Simulation summary

formula, space group, system, theory, result, measured
As₂BGa₂Sb, Imm2, -, r2SCAN, heat of formation -0.17 eV per atom, -
K₄NiSe₄Zn, C2/m, -, r2SCAN, electron band mass 0.80 m_0, -
Ir₅RhSi₄, C2/m, +2.4% biaxial strain in the (001) plane, PBEsol, calculated energy gap 0.00 eV, -
Bi₂OS₂, P4/nmm, +1.5% biaxial strain in the (110) plane, HSE06+D3, calculated lowest direct band-gap energy E_dir 1.249 eV; total energy per atom referenced to zero strain 4.392 meV/atom; average in-plane stress (tensile positive) 2.182 GPa, "Bi2OS2 (P4/nmm): optical gap 0.99 eV (from a Tauc plot that assumes a direct transition, at an unstated temperature, by diffuse reflectance, on a powder)"
h-BN, P63/mmc, +1.2% uniaxial strain along [1-100], r2SCAN+rVV10, a 2.523 Å; lattice parameter c 6.457 Å; density ρ 2.332 g cm⁻³; mean distance to the closest neighbouring atom 1.448 Å; shortest B–neighbor distance in the first coordination shell 1.448 Å; maximum distance from B to its first-shell neighbors 1.458 Å, "unstrained BN (hexagonal (h-BN), P63/mmc): density 2.18 g/cm³; unstrained BN (hexagonal, graphite-like, P63/mmc): a = 2.504, c = 6.674 Å"
BrF₃Na₄, Pm3̄m, -, PBEsol+D3(BJ), average volume per atom 16.1 Å^3/atom, -
MgPd₂Pt₂, Immm, -, PET-OMat-S (machine-learned potential), G_Hill 57.91 GPa; polycrystalline Young's modulus (Hill) 155.6 GPa; Poisson's ratio (Hill) 0.343; longitudinal wave velocity of the polycrystalline aggregate 4.262 km/s; polycrystalline shear wave velocity 2.082 km/s; Debye temperature derived from elastic moduli 278.7 K, -
Au₈F₆S, R3̄, -, mTASK, calculated energy gap 0.33 eV, -